Crystal	Space group	experiment	Theory	Heat of formation [eV/atom]
orthorhombic CaMgSi (calcium magnesium silicide)	Pnma	-	DFT (r2SCAN)	-0.50
trigonal Sr2PbF6	P-3m1	-	DFT (r2SCAN)	-3.68
hexagonal HfTi2	P6/mmm	-	DFT (r2SCAN)	-0.01
orthorhombic ZrCuP	Pnma	-	DFT (r2SCAN)	-0.90
Sr3NiRu2O9	P-3c1	-	hybrid DFT (HSE06)	-1.95
monoclinic Tl4OBr2	C2/m	-	r2SCAN+rVV10	-0.73
monoclinic Ti2Mn2BeZn	C2/m	-	DFT (r2SCAN)	-0.13
rhombohedral Li2FeMoO6	R3	-	DFT (r2SCAN)	-1.95
hexagonal cesium manganese fluoride	P63/mmc	-	r2SCAN+rVV10	-3.03
Si2ON2	Pnma	Si2ON2 (Cmc21): formation enthalpy = -888 kJ/mol (powder, 298.15 K, Knudsen-cell mass spectrometry)	DFT (r2SCAN)	-1.78
triclinic BrF (bromine monofluoride)	P1	-	r2SCAN+rVV10	-0.60
monoclinic SbAsS3	P21/c	-	r2SCAN+rVV10	-0.23
trigonal HfS2 (hafnium disulfide)	P-3m1	-	DFT (r2SCAN)	-1.80
orthorhombic Pb2MnWO6 (lead manganese tungstate)	Pnma	-	r2SCAN+U	-1.89
calcite-type SrCO3	R-3c	SrCO3 (Pnma): formation enthalpy = -1220.1 kJ/mol (298 K)	hybrid DFT (HSE06)	-2.34
tetragonal AgHgF4	P4/mbm	-	DFT (r2SCAN)	-1.46